Calculated properties

According to HSE, Ag$_2$CdSnTe$_3$Se in Cm, #8 has a calculated least direct gap of 0.57 eV. At the r²SCAN level, B-niobia shows a calculated least direct gap of 3.19 eV. In the lab, Nb2O5 (orthorhombic T-phase, Pbam) shows a band gap of 3.42 eV (powder, UV-vis spectroscopy).